DFT results

Crystal, Space group, Case, Method, Remark, Result, experimental value
LaYAl2O6, "R32, No. 155", "neutral Al-site vacancy, 40 atoms per supercell", DFT-PBE, -, total spin magnetic moment of the cell 2.997 μB; maximum site-projected spin moment 0.460 μB, -
ordered Zr0.5Ti0.5WN, "Amm2, No. 38", -, DFT-PBE, doubtful: the cell's symmetry or starting geometry may have kept it from a lower structure, electronic DOS in a window of about ±0.2 eV centered on the Fermi energy 0.688 states/eV per atom, -
ordered Sb2Se0.5Te2.5, "P-1, No. 2", -, DFT-PBEsol, -, unit cell dimension a 4.228 angstrom; unit cell dimension b 7.314 angstrom; c lattice constant 10.21 angstrom, -
CoAgSb2, "P-3m1, No. 164", -, SevenNet-0 (machine-learned potential), -, mean atomic volume 20.8 Å³ per atom, -
Sr4Sn2BiSbP4, "I4mm, No. 107", -, DFT-PBE, -, bulk elastic modulus 42 GPa, -
HfZr2TiS4O4, C2, -, DFT-PBEsol, -, average nearest-neighbor distance around O (CN = 3) 2.169 angstrom; average nearest-neighbor distance around S (CN = 3) 2.550 angstrom, -
ordered In0.5Al0.5As0.5Sb0.5, "P3m1, No. 156", "Zn substitutional on Al (site 3 of 3), substitution level 1/9", DFT-r2SCAN, -, unit cell dimension a 4.301 angstrom; c lattice constant 21.48 angstrom; average nearest-neighbor distance at the 4-coordinate dopant site 2.583 angstrom; relative change in mean atomic volume -0.736 %, -
CoNi2Si6, Immm, -, DFT-r2SCAN, -, unit cell dimension a 3.779 angstrom; unit cell dimension b 5.334 angstrom; c lattice constant 11.34 angstrom; crystal density 5.008 g/cc; nearest-neighbor distance averaged over all atoms 2.301 angstrom; shortest nearest-neighbor distance 2.293 angstrom, -
WMoS2Te2, Cm, "Sb substituting for Mo, 1 in 6", r2SCAN+rVV10, -, total spin magnetic moment of the cell 0.970 μB; maximum site-projected spin moment 0.244 μB, -
vacancy-ordered double perovskite Rb2SnBr6, Fm-3m, -, DFT-r2SCAN, -, mean atomic volume 34.5 Å³ per atom, -
Sn3Si5, P-43m, -, PET-OMat-S (machine-learned potential), -, formation enthalpy 0.15 eV per atom, -
Ag3Cu3In2, "Pmm2, No. 25", -, DFT-PBEsol, -, formation enthalpy 0.02 eV per atom, -
gamma-CuI, "F-43m, No. 216", -, DFT-PBE, -, mean atomic volume 28.5 Å³ per atom, volume = 29.08 Å³/atom (diffraction)
Ag3Pt, Pm-3m, "(111) surface, 9.3 Å film", DFT-PBE, doubtful: it includes the strain energy of another functional's geometry, specific surface energy 0.87 J m⁻², -
Ta3Hf4TiSi8, "Pmm2, No. 25", -, DFT-PBE, -, formation enthalpy -0.37 eV per atom, -
InGa2N3, "P3m1, No. 156", -, HSE06@PBE, -, calculated largest energy gap near the Fermi level 1.431 eV; calculated energy gap between occupied and unoccupied states 1.431 eV, -